Within r²SCAN+D4, SmBiW2O9 in Pnma is found to have an a of 32.336 Å, a b-axis lattice constant of 5.653 Å and a c-axis lattice parameter of 3.994 Å. When it is measured, a = 32.38, b = 5.664, c = 3.996 Å (293 K, diffraction, on the paper's own axes).
Within B3LYP, K2B4O7 in P-1, No. 2 is found to have a V/N of 12.4 A^3/atom. In the lab, it shows a volume of 11.92 Å³/atom (diffraction).